Simulation summary

formula & symmetry & method & result & experiment \\
\hline
Ag2 Ba1 Te2 & Pnma & r2SCAN+rVV10 & net spin moment 0.0 Bohr magnetons per atom & - \\
orthorhombic La$_{2}$CoO$_{4}$ & - & r2SCAN+U+rVV10 & calculated smallest direct gap 2.33 eV & - \\
Al2 Ce1 La1 O6 & R32 & r2SCAN+U & cell volume per atom 11 Å^3/atom & - \\
MgMn2O4 & I41/amd & r2SCAN+U & cell volume per atom 11 Å^3/atom & volume 10.88 Å³/atom (diffraction) \\
CaTiN2 & Pmmn & evGW0 from r2SCAN & lowest direct quasiparticle bandgap at the evGW₀ level 2.22 eV & - \\
Ag1 Na1 O6 Os2 & C2/c & r²SCAN & net spin moment 0.0 Bohr magnetons per atom & - \\
FeOs2O6 & C2/m & r2SCAN+U & cell volume per atom 10 Å^3/atom & - \\
Cs2TiF6 & P-3m1 & PBE & net spin moment 0.0 Bohr magnetons per atom & - \\
N4 Y1 Zr3 & P4/mmm & r²SCAN & net spin moment 0.0 Bohr magnetons per atom & - \\
Mg3 Si4 Y2 Zr1 & Amm2 & r²SCAN & net spin moment 0.0 Bohr magnetons per atom & - \\
As1 Mn2 O6 & P1 & r2SCAN+U & maximum atomic magnetic moment μ$_{max}$ 3.39 Bohr magnetons; spontaneous magnetization 0.00 T; energy gain of the FM state over the most stable alternative spin configuration -0.6 meV per magnetic atom & - \\
Li1 Sn3 Ti5 & Cmcm & PBE & net spin moment 0.2 Bohr magnetons per atom & - \\